Simulation summary

r²SCAN+rVV10 run on orthorhombic SiTeS [I212121, No. 24] finished: cell volume per atom = 27.8 Å³/atom
r²SCAN+U run on monoclinic Li2Ni3O5 [C2/m, No. 12] finished: cell volume per atom = 8.4 Å³/atom
r2SCAN meta-GGA run on orthorhombic PdGeO4 [Cmmm, No. 65] finished: cell volume per atom = 10.0 Å³/atom
r2SCAN meta-GGA run on orthorhombic CsBeB3O6 [Pna21, No. 33] finished: cell volume per atom = 12.7 Å³/atom
HSE06 hybrid DFT run on β-AgGaO2 finished: cell volume per atom = 13.8 Å³/atom; vs experimental value: volume 13.59 Å³/atom (293 K, diffraction)
r²SCAN+rVV10 run on HfZr2TiO8 [P21] finished: cell volume per atom = 11.2 Å³/atom
r²SCAN+U run on monoclinic MgThV2O8 [Pc, No. 7] finished: cell volume per atom = 13.6 Å³/atom
r²SCAN+U run on V2W2O11 [Cmm2] finished: cell volume per atom = 13.1 Å³/atom